Calculated properties

Formula & Space group & Case & Functional & Remark & Result & experimental value \\
\hline
ordered In0.5Ga0.5Te & - & 2D sheet, two layers, turned 180°, Te over Te & PBE+D3(BJ) & doubtful & electron affinity 3.9 eV & - \\
matlockite-type BaFI & P4/nmm & - & LDA & - & calculated bandgap energy 3.7 eV & - \\
Zn2Hg2TeSSe2 & R3m, #160 & 2 + 2 superlattice & SevenNet-l3i5 (machine-learned potential) & - & formation enthalpy -0.4 eV atom⁻¹ & - \\
tin disulfide (SnS2) & - & 2D sheet & LDA & - & calculated smallest valence-to-conduction band gap at the same k-point 1.655 eV & - \\
MnP & Pnma & - & PBEsol & - & magnetic moment 0.6 μB/atom & saturation moment per atom = 0.65 μB (saturation moment per Mn atom) \\
Ag2GaAlO4 & P-3m1 & - & PBE & - & formation enthalpy -1.6 eV atom⁻¹ & - \\
orthorhombic SiS2 & Ibam & - & PBE+D3(BJ) & - & V/N 24 Å³ per atom & volume = 24.65 Å³/atom (diffraction) \\
WSSe & - & 2D sheet, two layers, turned 180°, S over a hollow & LDA & - & calculated smallest valence-to-conduction band gap at the same k-point 1.288 eV & - \\
BTaO4 & I41/amd, #141 & - & PBE0@PBE & - & calculated bandgap energy 6.3 eV & - \\
K2Cd2PSb & P3m1 & - & PBEsol & - & calculated bandgap energy 0.0 eV & - \\
SnSSe & - & 2D sheet, two layers, turned 180°, S over S & PBE+D3(BJ) & doubtful & ionisation energy 5.8 eV & - \\
In2Te3 & - & sheet, two layers, parallel, Te over a deeper Te & PBE+D3(BJ) & - & workfunction 5.2 eV & - \\